Calculated properties

Calculations on trinickel tetrasulfide [Fd-3m, #227] with BEEF-vdW yield a spin moment of nickel of 0.00 μ_B.
Calculations on dinickel phosphide [P-62m, #189] with B3LYP yield a spin moment of nickel of 0.00 μ_B.
With B3LYP, we obtain for cubic nickel(II) chromite a spin moment of nickel of 1.65 μ_B and a spin moment of chromium of 2.44 μ_B. Experimentally, NiCr2O4 (Fddd) has an ordered moment of 1.83 μB (for Ni, 2 K, neutron powder diffraction) and an ordered moment of 1.49 μB (for Cr, 2 K, neutron powder diffraction).
With PBE+D3, we obtain for Li3NiCoMnO6 [C2, #5] a spin moment of nickel of 1.48 μ_B and a spin moment of manganese of 2.40 μ_B.